Calculated properties

## Cs2InCl5 (P4/mmm), -1% uniaxial strain along [100]
r²SCAN results
volume per atom: 35.8 A^3/atom

## tetragonal CeTi₂B₂ (I4/mmm)
MACE-MPA-0 (machine-learned potential) results
lowest zone-center optical phonon frequency (negative if imaginary): 86.95 cm⁻¹

## orthorhombic KAg₃ZrSe₂S₂ (Cmm2)
HSE results
calculated smallest direct gap: 2.928 eV
hole effective mass (harmonic mean over directions): 0.771 m0

## hexagonal Co₂B₃ (P6₃/mmc)
HSE results
remark: without LO-TO splitting
maximum zone-center phonon frequency (no LO-TO splitting): 734 cm⁻¹

## orthorhombic BaSr₂MgTe₄ (Cmmm), ordered P2/m structure with 62% unlike-atom pairs
GGA-PBEsol results
calculated band gap: 1.39 eV

## trigonal VTi₂Si₃C₆ (P3m1), +1% [112̄0] uniaxial strain
r²SCAN results
unit-cell parameter a: 3.168 Å
lattice constant c: 15.81 Å
calculated density: 3.639 g cm⁻³
mean nearest-neighbour distance: 1.922 Å
minimum first-shell distance around Si: 1.885 Å
longest Si–neighbour distance in the first coordination sphere: 1.931 Å

## PbSnS2 (Amm2)
DFT-LDA results
remark: doubtful: it includes the strain energy of another functional's geometry
formation energy: -0.56 eV/atom

## trigonal ZrTiVN₃ (P3̄m1), ordered P3̄m1 structure with 33% unlike-atom pairs
WC results
DOS within ~0.4 eV of EF: 0.551 states/eV per atom

## monoclinic Co₂Ru₄Ni₆Cu₃ (C2/m), -2.25% [010] uniaxial strain
HSE12 results
calculated band gap: 0.00 eV

## orthorhombic CH₄N₂Te (Pnma)
HSE06+D3 results
me*: 1.14 m0

## AgHg2GaS2Se2 (Cm)
SevenNet-0+D3(BJ) (machine-learned potential) results
Voigt–Reuss–Hill shear modulus: 9.07 GPa
E_VRH: 25.53 GPa
isotropic Poisson ratio (VRH): 0.407
polycrystalline longitudinal sound velocity: 2.958 km/s
aggregate shear-wave velocity VS: 1.171 km/s
elastic Debye temperature θD: 134.9 K

## orthorhombic Ti₂Pt₃ (Cmcm)
vdW-DF results
remark: doubtful: it includes the strain energy of another functional's geometry
formation energy: -0.93 eV/atom

## tetragonal HfMn₂AsP (P4/mmm)
GGA-PBEsol results
formation energy: -0.63 eV/atom

## monoclinic Cr₂TaHfC₄ (P2/m)
vdW-DF2 results
remark: not the ground state
DOS within ~0.2 eV of EF: 0.559 states/eV per atom
near-EF spin polarization: 45.05 %
maximum local spin moment: 1.976 Bohr magnetons

## monoclinic C₂N₄O₄S₃ (C2/c), ε_biax = -1% in the (001) plane
r2SCAN+rVV10 results
volume per atom: 14.4 A^3/atom
observed: unstrained C2N4O4S3 (C2/c): volume 15.61 Å³/atom (293 K, diffraction)

## IrNi7 (Fm-3m)
v2-sregTM results
total magnetic moment per atom: 0.64 Bohr magnetons per atom

## orthorhombic La₂Pd₃Au₄ (Fmmm)
r²SCAN results
DOS within ~0.2 eV of EF: 0.388 states/eV per atom

## orthorhombic Na₂CoSe₂ (Ibam), spin spiral, turn angle 120°
DFT-LDA results
DOS within ~0.4 eV of EF: 0.781 states/eV per atom
maximum local spin moment: 0.854 Bohr magnetons

## Ta2IrGe2 (P4/mbm)
BEEF-vdW results
DOS within ~0.2 eV of EF: 0.819 states/eV per atom

## monoclinic Pb₃Sn₂CdTe₆ (C2/m)
HSE results
minimum first-shell distance around Cd: 3.064 Å
longest Cd–neighbour distance in the first coordination sphere: 3.109 Å

## GeSeTe, two-dimensional crystal, in-plane strain: -0.5%, biaxial
SevenNet-0 (machine-learned potential) results
remark: without LO-TO splitting
maximum zone-center phonon frequency (no LO-TO splitting): 218 cm⁻¹

## orthorhombic CdZnSnO₄ (Pmma), -3% strain along the [001] axis, no transverse cell relaxation
r²SCAN results
calculated smallest direct gap: 1.302 eV

## tetragonal FeIn₃ (P4₂/mnm)
r²SCAN results
remark: doubtful: a missing or small moment may come from starting with too little spin, or none
formation energy: 0.14 eV/atom

## CuAuAl2S4 (I-4), at 2 GPa
MVS results
calculated smallest direct gap: 2.338 eV